Calculated properties

| compound | space group | case | lab value | functional | remark | result |
|---|---|---|---|---|---|---|
| Hf3ZrO8 | P2/m | - | - | MACE-MPA-0 (machine-learned potential) | - | Voigt–Reuss–Hill shear modulus 98.15 GPa; aggregate Young's modulus Y (VRH) 254.0 GPa; Hill-averaged Poisson ratio 0.294; polycrystalline longitudinal sound velocity 6.439 km/s; shear sound speed (polycrystalline) 3.480 km/s; Debye temperature from elastic constants 493.2 K |
| Sn2Ge3SiN8 | Cm | - | - | DFT (PBEsol) | - | lowest zone-center optical phonon frequency (negative if imaginary) 124.9 1/cm |
| HfTaC2 | Cm | -3% biaxial strain in the (001) plane | - | DFT (PBE) | - | average DOS within approximately ±0.4 eV of the Fermi level 0.252 states/eV per atom; strain energy per atom 46.68 meV/atom; direction-averaged in-plane stress σ_ip (positive for tension) -22.16 GPa |
| PtCu | P4/mmm | - | - | MEAM (force field) | - | total-energy difference E − E_Amm2 -274.3 meV/atom |
| AuCuSn2 | P-3m1 | (10-10) plane strained biaxially by -0.8% | - | PET-MAD-S 1.6 (machine-learned potential) | - | V/N 20.6 Å^3/atom |
| Sc2In2AlN5 | R3m | (0001) plane strained biaxially by -1.2% | - | DFT (PBEsol) | - | lattice parameter a 3.123 Å; c-axis lattice parameter 38.88 Å; mass density 6.317 g/cm^3; nearest-neighbor distance averaged over all atoms 2.199 Å; shortest bond length from In to its first coordination sphere 2.271 Å; d_max from In to its first coordination shell 2.309 Å |
| PtNi3 | R-3m | spins ferromagnetic | - | DFT (PBEsol) | - | lattice parameter a 2.599 Å; c-axis lattice parameter 48.77 Å; mass density 12.96 g/cm^3; nearest-neighbor distance averaged over all atoms 2.469 Å |
| AlB2As3 | P-6m2 | at 2 GPa | - | PBE+D3(BJ) | - | V/N 16.8 Å^3/atom |
| YInSiGeO7 | P1 | - | - | MACE-MPA-0 (machine-learned potential) | - | lowest zone-center optical phonon frequency (negative if imaginary) 99.72 1/cm |
| SrO | P4/nmm | - | SrO (Fm-3m): density = 5.04 g/cm³ | DFT (PBEsol) | - | mass density 5.233 g/cm^3; nearest-neighbor distance averaged over all atoms 2.423 Å; lattice parameter a 4.392 Å; c-axis lattice parameter 3.408 Å; closest interatomic contact involving strontium 2.423 Å |
| Fe2Ni | Fm-3m | - | - | revPBE | - | V/N 14.4 Å^3/atom |
| rutile TeO2 | - | - | volume = 14.50 Å³/atom (diffraction) | SevenNet-l3i5 (machine-learned potential) | - | V/N 14.8 Å^3/atom |
| Co2TiO5 | Cmcm | - | - | PBE+U | - | net magnetization 0.00 Bohr magnetons per atom |
| Ta2NbCo9 | P-3m1 | +1.5% uniaxial deformation along [11-20] | - | PET-OMat-S (machine-learned potential) | - | V/N 12.1 Å^3/atom |
| MnSO4 | Cmcm | no spin | - | r2SCAN meta-GGA | - | total energy relative to the ferromagnetically initialized calculation 3341 meV per Mn atom |
| SnHgSeTe | Pmm2 | -3% uniaxial strain along [001] | - | DFT (PBEsol) | - | V/N 27.0 Å^3/atom |
| Sc2AgTiN4 | P-6m2 | biaxially strained by -1.5% in the (0001) plane, cell otherwise fixed | - | SCAN | - | theoretical band gap E_g 0.00 eV |
| Zn2BTaAs4 | I-4 | - | - | PET-MAD-S 1.6 (machine-learned potential) | - | V/N 20.7 Å^3/atom |
| Sc5AlN6 | R3 | - | - | DFT (PBEsol) | doubtful | V/N 12.6 Å^3/atom |
| tetragonal perovskite SrRuO3 | I4/mcm | - | SrRuO3 (Pnma): volume = 12.08 Å³/atom (diffraction) | DFT (PBE) | - | V/N 12.4 Å^3/atom |
| YAl4BN6 | P3m1 | - | - | DFT (PBEsol) | - | m_e* 0.39 m_0 |
| Mn2NiS2Se | P3m1 | (11-20) plane strained biaxially by -2% | - | DFT (PBEsol) | - | lattice parameter a 3.454 Å; c-axis lattice parameter 8.387 Å; mass density 5.870 g/cm^3; nearest-neighbor distance averaged over all atoms 2.369 Å; shortest bond length from Ni to its first coordination sphere 2.245 Å; d_max from Ni to its first coordination shell 2.257 Å |
| MoWO6 | P4/mmm | - | - | DFT (PBEsol) | - | lowest zone-center optical phonon frequency (negative if imaginary) -395.5 1/cm |
| Al2TaNbO8 | Cm | - | - | PW91 | - | orientationally averaged effective hole mass (harmonic average) 2.708 m_0 |
| HfWVC3 | P-3m1 | at 15 GPa | - | DFT (PBEsol) | - | average DOS within approximately ±0.4 eV of the Fermi level 0.407 states/eV per atom |
| SnGeO4 | Pmn21 | uniaxial [100] strain of +2%, laterally clamped | - | DFT (PBEsol) | - | orientationally averaged effective hole mass (harmonic average) 1.469 m_0; strain energy per atom 5.039 meV/atom; tension-positive uniaxial stress 7.846 GPa |
| MnRuPd2 | Pmmm | - | - | r2SCAN meta-GGA | not the ground state; doubtful | average DOS within approximately ±0.2 eV of the Fermi level 0.866 states/eV per atom; mean Fermi velocity ⟨v_F⟩ 3.327 10⁵ m/s; spin polarization near the Fermi level 14.88 %; maximum spin magnetic moment on a single atom 4.057 Bohr magnetons |
| AuPb2Ge2 | Aea2 | - | - | SevenNet-0 (machine-learned potential) | without LO-TO splitting | highest optical phonon frequency at Γ 161 1/cm |
| PrMnPb | Pnma | - | - | DFT (PBE) | - | formation energy from the elements -0.14 eV atom⁻¹ |
| Pt2Ni6GeSi7 | Pm | (001) plane strained biaxially by -3% | - | DFT (PBE) | - | average DOS within approximately ±0.4 eV of the Fermi level 0.343 states/eV per atom; strain energy per atom 21.16 meV/atom; direction-averaged in-plane stress σ_ip (positive for tension) -8.558 GPa |
| Tl2InGaSe4 | I-42m | +4.5% uniaxial strain along [001] | - | DFT (PBE) | without LO-TO splitting | highest optical phonon frequency at Γ 228 1/cm |
| CaCdZnSe3 | P3m1 | - | - | AM05 | doubtful: it includes the strain energy of another functional's geometry | formation energy from the elements -0.92 eV atom⁻¹ |